Calculated properties

zirconium titanate (ZrTiO<sub>4</sub>) in P2/c / PBE / calculated E<sub>gap</sub> 2.8 eV [experiment: ZrTiO4 (alloy, Pbcn): band gap 3.65 eV (diffuse reflectance at room temperature)]
wolframite-type indium orthovanadate / LDA+U (remark: doubtful: it includes the strain energy of another functional's geometry) / ΔE (vs. C2/m phase) -32.85 meV per atom